HSE03 run on FeCo₃Ge (010) (Cmcm, orthorhombic), 14.1 Å thick film finished: calculated bandgap energy = 0.00 eV
HSE06 run on Hf₃ZrN₃ (R3m, rhombohedral) finished: calculated bandgap energy = 0.00 eV
BEEF-vdW run on Pd₆AuIn₈ (R3̄, rhombohedral) finished: calculated bandgap energy = 0.00 eV
HSE06 run on Ca₆AuSb₂ (101̄0) (P6̄2m, hexagonal), 7.1 Å thick film finished: calculated bandgap energy = 0.00 eV
r2SCAN run on FeGe₂ (I4/mcm, tetragonal) finished: calculated bandgap energy = 0.00 eV; vs measured: band gap 0 eV (metallic, no gap)
HISS run on Ca₆GaAl (I4/mmm, tetragonal) finished: calculated bandgap energy = 0.00 eV
HSE06 run on Cs₂K₂OsO₄ (C2/m, monoclinic) finished: calculated bandgap energy = 1.95 eV
HISS run on YbPd₂Si (Pnma, orthorhombic) finished: calculated bandgap energy = 0.00 eV
PBEsol+DMFT run on Pt2NiCu4 (C2/m) finished: calculated bandgap energy = 0.00 eV
r2SCAN+rVV10 run on Ba2NiF6 (P-3m1), (10-10) surface, 9.9 Å film finished: calculated bandgap energy = 3.37 eV
PBEsol run on Na2Cu2CrTe4 (C2/m), (010) surface, 7.9 Å film finished: calculated bandgap energy = 0.00 eV
HSE06 run on ZrCoSi (010) (P2₁/m, monoclinic), 7.5 Å thick film finished: calculated bandgap energy = 0.00 eV
r2SCAN run on Pb2CdS2Se (P1) finished: calculated bandgap energy = 1.06 eV
HISS run on GaSF (R3m, rhombohedral), free-standing 2D crystal, 2 monolayers finished: calculated bandgap energy = 1.72 eV
HSE06 run on Sc4AgCu (P4/mmm), (110) surface, 9.1 Å film finished: calculated bandgap energy = 0.00 eV
HISS run on Ti₂Ni₃Cu₃ (101̄0) (R32, rhombohedral), 3.9 Å thick film finished: calculated bandgap energy = 0.00 eV